DFT results

| Crystal | Space group | Case | expt. | Functional | Result |
|---|---|---|---|---|---|
| La2Pd4Ga3Si | C222 | Zn substituting for Ga (4-fold site), 1 in 9 | - | DFT (r2SCAN) | a-axis length 6.167 angstrom; b lattice parameter 6.289 angstrom; length of lattice vector c 9.946 angstrom; average distance from the impurity site to the 4 nearest atoms 2.515 angstrom; relative variation of the volume per atom -0.116 % |
| L21 GaCo₂Cr | - | germanium-for-gallium substitution, on 1 of 8 sublattice sites | - | DFT (r2SCAN) | a-axis length 5.675 angstrom; average distance from the impurity site to the 8 nearest atoms 2.436 angstrom; relative variation of the volume per atom 0.062 % |
| WSnS4 | Cm | - | - | r2SCAN+rVV10 | a-axis length 12.14 angstrom; b lattice parameter 3.360 angstrom; length of lattice vector c 6.259 angstrom |
| Pt₂S₃ | R3̄m, #166 | - | - | r2SCAN+D3(BJ) | a-axis length 3.572 angstrom; length of lattice vector c 48.52 angstrom |
| Ga6PAs3Sb2 | C222 | - | - | DFT (r2SCAN) | a-axis length 5.792 angstrom; b lattice parameter 17.33 angstrom; length of lattice vector c 5.787 angstrom |
| ReMo₂WS₈ | Cm, #8 | - | - | r2SCAN+D3(BJ) | a-axis length 12.33 angstrom; b lattice parameter 3.210 angstrom; length of lattice vector c 10.96 angstrom; density 6.332 g/cm³; average distance from each atom to its closest neighbor 2.393 angstrom; lattice angle β of the conventional cell 98.31 deg |
| W2MoSe2Te4 | P3m1 | - | - | r2SCAN+rVV10 | a-axis length 3.457 angstrom; length of lattice vector c 21.53 angstrom |
| InCuSiO₄ | Imma, #74 | aluminum-for-silicon substitution, on 1 of 6 sublattice sites | - | DFT (r2SCAN) | a-axis length 5.768 angstrom; b lattice parameter 6.800 angstrom; length of lattice vector c 7.827 angstrom; average distance from the impurity site to the 4 nearest atoms 1.799 angstrom; relative variation of the volume per atom -0.500 % |
| VInCd₂As₄ | I4̄, #82 | - | - | DFT (PBEsol) | a-axis length 5.983 angstrom; length of lattice vector c 11.53 angstrom |
| Sc₆GeSe₂S₃ | C2/m, #12 | lutetium-for-scandium substitution (site 2 of 2), on 1 of 18 sublattice sites | - | DFT (r2SCAN) | a-axis length 6.561 angstrom; b lattice parameter 11.37 angstrom; length of lattice vector c 6.565 angstrom; average distance from the impurity site to the 6 nearest atoms 2.710 angstrom; relative variation of the volume per atom 0.654 % |
| TaFr₂OCl₅ | I4mm, #107 | tellurium-for-chlorine substitution (site 2 of 2), on 1 of 20 sublattice sites | - | hybrid DFT (HSE06) | a-axis length 7.432 angstrom; length of lattice vector c 11.18 angstrom; average distance from the impurity site to its closest neighbour 2.751 angstrom; relative variation of the volume per atom 2.779 % |
| SiBi3O7 | P63 | - | - | DFT (r2SCAN) | a-axis length 8.114 angstrom; length of lattice vector c 5.361 angstrom |
| AlYGe | I4/mmm, #139 | - | - | DFT (r2SCAN) | a-axis length 4.115 angstrom; length of lattice vector c 14.38 angstrom |
| LiH₄PCO₃ | P2₁/c, #14 | - | a = 9.267, b = 4.604, c = 9.384 Å (single crystal, 85 K, single-crystal X-ray diffraction, on the paper's own axes) | HSE06+D3 | a-axis length 9.202 angstrom; b lattice parameter 4.560 angstrom; length of lattice vector c 9.254 angstrom; density 1.757 g/cm³; average distance from each atom to its closest neighbor 1.278 angstrom; lattice angle β of the conventional cell 96.91 deg |
| Co₄Zr₃Ge₄ | C2/m, #12 | nickel-for-cobalt substitution, on 1 of 12 sublattice sites | - | DFT (r2SCAN) | a-axis length 7.617 angstrom; b lattice parameter 12.89 angstrom; length of lattice vector c 3.836 angstrom; average distance from the impurity site to the 10 nearest atoms 2.629 angstrom; relative variation of the volume per atom 0.115 % |
| ordered MnClBr₀.₅I₀.₅ | Cm, #8 | - | - | r2SCAN+rVV10 | a-axis length 6.661 angstrom; b lattice parameter 3.839 angstrom; length of lattice vector c 12.47 angstrom |
| ordered Cu₂ZnSnTe₀.₅S₂.₅Se | P1, #1 | pair in the far arrangement | - | hybrid DFT (HSE06) | a-axis length 7.935 angstrom; b lattice parameter 10.47 angstrom; length of lattice vector c 10.49 angstrom; shortest Te···Te pair distance d_min 5.582 angstrom |
| Ba2LaTaO6 | R-3 | Co substituting for Ta, 1 in 4 | - | DFT (r2SCAN) | a-axis length 6.088 angstrom; length of lattice vector c 14.78 angstrom; average distance from the impurity site to the 6 nearest atoms 1.890 angstrom; relative variation of the volume per atom -2.370 % |
| C38-type AlMnGe | - | - | a = 3.91, c = 5.943 Å (tetragonal, X-ray diffraction) | DFT (r2SCAN) | a-axis length 3.858 angstrom; length of lattice vector c 5.979 angstrom |
| V₃C | Cmcm, #63 | chromium-for-vanadium substitution (15-fold site), on 1 of 18 sublattice sites | - | DFT (r2SCAN) | a-axis length 2.973 angstrom; b lattice parameter 8.454 angstrom; length of lattice vector c 6.782 angstrom; average distance from the impurity site to the 15 nearest atoms 2.663 angstrom; relative variation of the volume per atom -0.628 % |
| Cd₄Pt₂Ba | P4₂/mnm, #136 | - | a = 8.372, c = 4.462 Å (293 K, diffraction) | DFT (r2SCAN) | a-axis length 8.438 angstrom; length of lattice vector c 4.458 angstrom |
| AlPtHf | P6̄2c, #190 | gold-for-platinum substitution (9-fold site), on 1 of 12 sublattice sites | - | DFT (r2SCAN) | a-axis length 7.105 angstrom; length of lattice vector c 7.175 angstrom; average distance from the impurity site to the 9 nearest atoms 2.710 angstrom; relative variation of the volume per atom 0.313 % |
| Ti₂TaSiC₄ | P3m1, #156 | germanium-for-carbon substitution (next to 3 Si and 1 Ta), on 1 of 16 sublattice sites | - | DFT (r2SCAN) | a-axis length 3.346 angstrom; length of lattice vector c 10.88 angstrom; average distance from the impurity site to the 4 nearest atoms 2.353 angstrom; relative variation of the volume per atom 3.776 % |
| MoVO₅ | P4/n, #85 | gadolinium-for-molybdenum substitution, on 1 of 4 sublattice sites | - | DFT (PBEsol) | a-axis length 6.657 angstrom; length of lattice vector c 4.351 angstrom; average distance from the impurity site to the 4 nearest atoms 2.151 angstrom; relative variation of the volume per atom 0.528 % |